DFT results

compound  symmetry  case  functional  calculated smallest direct gap [eV]  experiment
cubic BAs  F-43m, cubic  +3% biaxial strain parallel to (001)  GW (G₀W₀@PBE)  3.583  unstrained BAs (zinc blende, F-43m): smallest direct gap 4.12 eV (300 K, spectroscopic ellipsometry)
AlYO3  P3m1  -  LDA (VWN)  3.062  -
rock salt BaS  Fm-3m, cubic  P = 6 GPa  PBEsol0  3.513  BaS (NaCl type, Fm-3m) at ambient pressure: smallest direct gap 3.94 eV (single crystal, 2 K, direct gap at X point)
B1 LiF  -  -  GGA-PBE  8.826  band gap 13.6 eV (direct)
zinc blende BeSe  -  -  HSE06@PBE  5.454  smallest direct gap 5.5 eV (zincblende, direct gap at zone centre)
sinoite (Si$_{2}$N$_{2}$O)  -  P = 12 GPa  PBE+D3(BJ)  6.078  -
lime (CaO)  -  P = 8 GPa  LDA  3.724  CaO (NaCl type, Fm-3m) at ambient pressure: smallest direct gap 6.88 eV (single crystal, 2 K, direct gap at X point)
rock salt RbI  Fm-3m, cubic  P = 2 GPa  GW (G₀W₀@PBE)  6.189  RbI (Fm-3m) at ambient pressure: band gap 6.37 eV